First-principles data

orthorhombic AgAlO₂, (001) plane strained biaxially by +1%
functional: r²SCAN
photon energy at which the absorption coefficient reaches 10 μm⁻¹: 4.151 eV
reflectance at 589 nm: 11.36 %
optical constant n at 589 nm: 2.009
Im(ñ) at 589 nm: 0.108
optical constant n at 193 nm: 2.075
Im(ñ) at 193 nm: 0.538

MgCuAgI₄ (space group C2, #5)
functional: AK13
calculated band-gap energy: 3.23 eV

Mg2RuFeO6 (space group R3), R3 order with 23% unlike pairs
functional: r²SCAN
remark: doubtful: the cells may be in different spin or electronic states, so their differences needn't come from the stated change
energy relative to the R3 ordering with 100% unlike pairs: -87.38 meV/atom

BaGd₂S₃ (space group C2/m, #12)
functional: PBEsol
average nearest-neighbor distance at the 6-coordinate S site: 2.886 Å

SiO₂ (space group I4₁/amd, #141)
functional: HSE06
calculated band-gap energy: 8.47 eV
expt.: SiO2 (P3121): band gap = 8.6 eV (XPS valence edge plus core-level electron energy loss onset)

MnCoPd2Pt8 (space group I4mm)
functional: MACE-MPA-0 (machine-learned potential)
Voigt–Reuss–Hill shear modulus: 65.84 GPa
isotropic Young's modulus in the Voigt–Reuss–Hill (VRH) scheme: 179.6 GPa
elastic tensor component C11: 277.6 GPa
elastic tensor component C12: 196.0 GPa
elastic tensor component C13: 189.4 GPa
elastic tensor component C33: 277.6 GPa

Co₂Pt₃Ni₂ (space group I4mm, #107)
functional: LDA
near-Fermi-level density of states (DOS, window half-width ≈ 0.2 eV): 1.197 states/eV per atom
spin polarization near the Fermi level: -54.87 %
largest on-site spin moment: 1.811 μ_B

CTe2 (space group P42/mnm)
functional: HSE12s
calculated lowest direct bandgap: 1.588 eV

In₂SSeTe (space group Pm, #6)
functional: r²SCAN+rVV10
remark: doubtful: it includes the strain energy of another functional's geometry
formation energy per atom: -0.61 eV atom⁻¹

Pd₂In₃ (space group P3̄m1, #164), (0001) plane strained biaxially by -2.4%
functional: LDA
near-Fermi-level density of states (DOS, window half-width ≈ 0.2 eV): 0.280 states/eV per atom

BaMgAu (space group P6̄2m, #189), uniaxial [112̄0] strain of +3%, laterally clamped
functional: PBEsol
elastic strain energy: 2.578 meV/atom
stress along the uniaxial loading direction (positive for tension): 0.961 GPa

C₁₀H₈Br₂Cl₂N₂Pd (space group P1̄, #2), at p = 2 GPa
functional: PET-MAD-S 1.6+D3(BJ) (machine-learned potential)
lowest optical phonon frequency at Γ (imaginary shown as negative): 44.26 cm^-1

Sb₈Se₉ (space group R3̄m, #166)
functional: optB88-vdW
remark: doubtful: it includes the strain energy of another functional's geometry
formation energy per atom: -0.20 eV atom⁻¹

Ga4AlAs2Sb3 (space group Imm2)
functional: PET-OMAD-S (machine-learned potential)
incompressibility: 55 GPa

Ru₃Co₄Ag (space group Cm, #8)
functional: PET-OMat-S (machine-learned potential)
Voigt–Reuss–Hill shear modulus: 84.23 GPa
isotropic Young's modulus in the Voigt–Reuss–Hill (VRH) scheme: 220.1 GPa
Poisson's ratio from the Hill-averaged bulk and shear moduli: 0.306
longitudinal sound speed in the polycrystalline material: 5.383 km/s
polycrystalline shear wave velocity: 2.845 km/s
Debye characteristic temperature from elastic data: 403.7 K

Li4TeO5 (space group I4/m)
functional: r²SCAN
m_e*: 0.70 m_0

TaW₆Mo (space group P4/mmm, #123)
functional: rev-vdW-DF2
near-Fermi-level density of states (DOS, window half-width ≈ 0.2 eV): 0.387 states/eV per atom

CH7Ga3O (space group P-1), at 1.5 GPa
functional: HSE06+BSE
electron–hole binding energy of the lowest direct excitonic state: 0.833 eV
lowest optically allowed excitonic transition energy: 2.602 eV

SnAu (space group Pm3̄m, #221)
functional: HSE06
formation energy per atom: 0.05 eV atom⁻¹
expt.: SnAu (P63/mmc): formation enthalpy = -30.5 kJ/mol, or -0.158 eV per atom (at 273 K, by metal solution calorimetry)

SnCl3Br (space group Pmn21)
functional: HSE06+D3
remark: doubtful: two programs disagree under rev-vdW-DF2
V/N: 36.9 Å3/atom

LaAg₆Si₂ (space group P4/mmm, #123)
functional: PBEsol
remark: doubtful
Debye characteristic temperature from elastic data: 273.1 K

Mg₂AgGaSeO₃ (space group Cm, #8)
functional: HSE06
calculated band-gap energy: 1.94 eV

CO₂ (space group P4₂/mnm, #136), at p = 4 GPa
functional: SevenNet-0+D3(BJ) (machine-learned potential)
incompressibility: 30 GPa
expt.: CO2 (Pa-3) at ambient pressure: bulk modulus = 6.35 GPa (150 K, adiabatic)

Ag₄CdHgBr₈ (space group Amm2, #38)
functional: HSE06
calculated band-gap energy: 2.37 eV